DFT results

Compound  Space group  System  measured  Functional  Result
monoclinic Li$_2$In$_2$SiS$_6$  No. 9  -  band gap = 3.61 eV  optB86b-vdW  computed band gap 2.0 eV
cubic Cd$_2$Re$_2$O$_7$  No. 227  -  band gap = 0 eV (pyrochlore, a metal, no gap)  HSE06+D3  computed band gap 0.0 eV
zincblende beryllium selenide  No. 216  -  a = 5.14 Å (cF8)  r²SCAN-L  lattice constant a 5.166 Å
orthorhombic Cs$_2$MgGe$_3$Se$_8$  No. 19  geometry optimized at the r²SCAN+rVV10 level  band gap = 2.04 eV (orthorhombic)  r²SCAN with spin-orbit coupling  computed band gap 1.9 eV
Sn2P2Se6  P21/c  -  a = 6.808, b = 7.682, c = 11.667 Å (single crystal, 293 K, single-crystal X-ray diffraction, on the paper's own axes)  HSE06 hybrid DFT  lattice constant a 6.884 Å; lattice constant b 7.952 Å; lattice constant c 11.949 Å; cell angle β 124.36 degrees
beta-brass (CuZn)  -  -  formation enthalpy = -23.9 kJ/mol  rVV10  energy of formation -0.1 eV per atom
Cs2Hg3S4  Ibam  on the r2SCAN+rVV10 structure  band gap = 2.8 eV  QSGW with the vertex  computed least direct gap 3.56 eV
skutterudite rhodium triantimonide  -  geometry: r2SCAN  -  HISS  computed band gap 0.3 eV